First-principles data

Si(001)-(2×1):H surface, apart from the reacting sites, reaction Cl* + H* → HCl(g) (recombinative desorption) at the two atoms of one dimer (Si-Cl and Sn-H), 2.36 nm² cell / transition-state theory on HSE06-D3(BJ)//r²SCAN+rVV10 with a ωB97M-V cluster correction (remark: r2SCAN+rVV10 missed its lab check on barriers; the products lie above the transition state) / log10 of the rate constant of crossing the barrier in s⁻¹ (400 °C): -3.1 / log10 of the rate constant of crossing the barrier in s⁻¹ (600 °C): 0.6 / log10 of the rate constant of crossing the barrier in s⁻¹ (800 °C): 3.0 / log10 of the rate constant of crossing the barrier in s⁻¹ (1000 °C): 4.6
intermetallic Li₂AuGa (F4̄3m, #216) / r2SCAN meta-GGA / lattice constant a: 6.1713 Å [experimental value: a = 6.188 Å]
the gas-phase reaction Ru(C2H5)Cp(CO) + Si(CH3)(OSiH3)3 → Ru(Si(OSiH3)3)(C2H5)(CH3)Cp(CO), second reactant: a molecular model of a methyl; surface modeled: a low-k organosilicate / ωB97M-V//ωB97X-D3(BJ) (remark: another of the model's groups binds in the highest saddle, which may lie too low) / Eckart tunneling factor at the highest transition state (100 °C): 1 / Eckart tunneling factor at the highest transition state (200 °C): 1 / Eckart tunneling factor at the highest transition state (300 °C): 1 / Eckart tunneling factor at the highest transition state (400 °C): 1
the reaction CH3O* → HCHO* + H* on Si-terminated NiSi2(111) / harmonic transition-state theory on optB88-vdW//rev-vdW-DF2 (remark: the same calculation in rev-vdW-DF2 missed its lab check on barriers; the barrier may be too low, as DFT didn't follow the whole path) / log10 of the forward rate constant in s⁻¹ (200 °C): -5.3 / log10 of the forward rate constant in s⁻¹ (300 °C): -2.2 / log10 of the forward rate constant in s⁻¹ (400 °C): 0.0 / log10 of the backward rate constant in s⁻¹ (300 °C, per site at unit coverages): 3.9
atomic O adsorbed on bare WC(0001), ending in W, coverage 1.14 per nm² / rev-vdW-DF2 (remark: the same calculation in r2SCAN+rVV10 missed its lab check) / adsorption energy (negative if bound): -7.90 eV / adsorption energy (against half a free O2 molecule): -4.81 eV
clean RuAl(110), C atom (in C2H6Si; bonded to 3 H and Si; one of 2 alike) of reacted SiMe2Cl2 (split into C2H6Si (on Ru) and 2 × Cl (on Al and Ru)), coverage 1.00 per nm² / r²SCAN ΔSCF on r²SCAN+rVV10 geometries (remark: its lab check passed, but had no case like this; other products may be lower) / core-level C 1s binding energy (from the Fermi level, calibrated to one measured line): 283.44 eV
CHCHCHCCCHO adsorbed on Rh(211) / rev-vdW-DF2 / shortest bond from adsorbate C to surface Rh: 2.02 Å / shortest bond from adsorbate O to surface Rh: 2.15 Å / longest C-C bond length within the adsorbate: 1.47 Å / C-O bond length within the adsorbate: 1.26 Å
calcium platinum germanide (CaPt₂Ge₂) (P4/nmm, #129), r2SCAN structure / PBEsol + Boltzmann transport with a constant mean free path (remark: the same calculation in r2SCAN missed its lab check; the mean Hall coefficient's sign depends on the scattering that is assumed; so anisotropic that a polycrystal's value can lie far from the mean) / ordinary weak-field Hall coefficient at 295 K (negative if electron-like) (field along a): 0.142 ×10⁻¹⁰ m³/C / ordinary weak-field Hall coefficient at 295 K (negative if electron-like) (field along c): -0.013 ×10⁻¹⁰ m³/C / ordinary weak-field Hall coefficient at 295 K (negative if electron-like) (averaged over directions): 0.090 ×10⁻¹⁰ m³/C